Computed values

Formula  Space group  Case  Theory  Result  experiment
hafnium tantalum niobium nitride HfTaNbN3  Imm2, #44  -  optB88-vdW  density of states within about 0.2 eV of the Fermi level 0.325 states/eV per atom  -
WZ gallium arsenide  -  -  HSE06+D3(BJ)  theoretical smallest direct gap 1.406 eV  GaAs (sphalerite, F-43m): band gap = 1.42 eV (298 K)
indium gallium aluminum nitride In3GaAlN5  R3m, #160  -  PBE  lattice constant a 3.405 Å; lattice constant c 42.13 Å; density 6.021 g/cm³; mean distance to the nearest neighbour 2.044 Å  -
HfSnS2Se2  P3m1, #156  -  optB88-vdW  volume 24.8 Å³ per atom  -
tetragonal lanthanum oxyfluoride  -  -  PBEsol  formation energy -3.93 eV per atom  LaOF (R-3m): formation enthalpy = -1211 kJ/mol, or -4.184 eV/atom (powder, 298 K, oxide melt drop solution calorimetry)
Al2InGaO6  P-6m2  -  BLYP  electron effective mass 0.28 electron masses  -
C11b molybdenum disilicide  -  at 3 GPa  PBEsol  lattice constant a 3.179 Å; lattice constant c 7.799 Å; density 6.410 g/cm³; mean distance to the nearest neighbour 2.582 Å; shortest distance from Mo to its first shell of neighbours 2.591 Å; longest distance from Mo to its first shell of neighbours 2.611 Å  MoSi2 (I4/mmm) at ambient pressure: density = 6.2 g/cm³ (ceramic, true density); MoSi2 (tetragonal, I4/mmm) at ambient pressure: a = 3.206, c = 7.848 Å
intermetallic BaHg  Pm-3m, #221  lattice parameters set to SrHg values  PBEsol  theoretical band gap 0.00 eV  unstrained BaHg (CsCl type, Pm-3m): band gap = 0 eV (a metal, no gap)